Computed values

[optB86b-vdW] defect chalcopyrite mercury gallium selenide: volume per atom = 25.9 Å³ per atom
[B3LYP] neodymium zirconate (Nd2Zr2O7) in Fd-3m: frequency of the highest optical mode at Γ with LO–TO splitting = 747 1/cm
[LAK] wurtzite AlN in P63mc: formation energy from the elements = -1.55 eV per atom [experimental value: formation enthalpy -318 kJ/mol (298 K, Kubaschewski thermochemical tables)]
[r2SCANh] SnMn3 in P63/mmc: m_spin(Mn) = 4.26 μB [experimental value: ordered moment 2.54 μB (single crystal, for Mn, single-crystal neutron diffraction at 300 K)]
[PBE] Cu2CoSnS4 in I-42m: formation energy from the elements = -0.33 eV per atom
[r2SCAN+D3] tin selenohypodiphosphate (Sn2P2Se6) in P21/c: lattice constant a = 6.850 angstrom, b-axis length = 7.678 angstrom, c lattice constant = 11.902 angstrom, angle β between lattice vectors a and c = 124.34 deg [experimental value: a = 6.81, b = 7.679, c = 11.706 Å (diffraction structure determination, on the paper's own axes)]
[r2SCAN] orthorhombic cesium lead bromide, r2SCAN-D4 optimized structure: electronic dielectric constant = 4.04
[HSE06 with spin-orbit coupling] ZrLa2S5 in Pnma, based on the r2SCAN crystal structure: calculated lowest direct bandgap = 1.85 eV
[HSE06+D3] Ba2B6O13H4 in P21: lattice constant a = 6.781 angstrom, b-axis length = 8.660 angstrom, c lattice constant = 8.402 angstrom, angle β between lattice vectors a and c = 100.73 deg
[PBE+D3] layered lithium cobalt oxide: frequency of the highest optical mode at Γ with LO–TO splitting = 629 1/cm
[RPBE] bismuth silicon oxide (Bi12SiO20) in I23: formation energy from the elements = -1.21 eV per atom
[PBEsol] Na2Ga2GeS6 in Fdd2: lattice constant a = 12.529 angstrom, b-axis length = 22.442 angstrom, c lattice constant = 7.313 angstrom [experimental value: a = 12.405, b = 22.73, c = 7.274 Å (293 K, diffraction, on the paper's own axes)]
[r2SCAN+rVV10] CeSi in Pnma: formation energy from the elements = -0.73 eV per atom
[HSEsol] orthorhombic zinc monoarsenide: calculated lowest direct bandgap = 1.34 eV
[B3LYP] double perovskite lanthanum magnesium titanate (remark: of the electrons alone, at long wavelengths): refractive index n = 2.11, optical birefringence = 0.0291
[r2SCAN] Tl6SI4 in P4/mnc: lattice constant a = 9.336 angstrom, c lattice constant = 9.794 angstrom [experimental value: a = 9.176, c = 9.588 Å (293 K, diffraction)]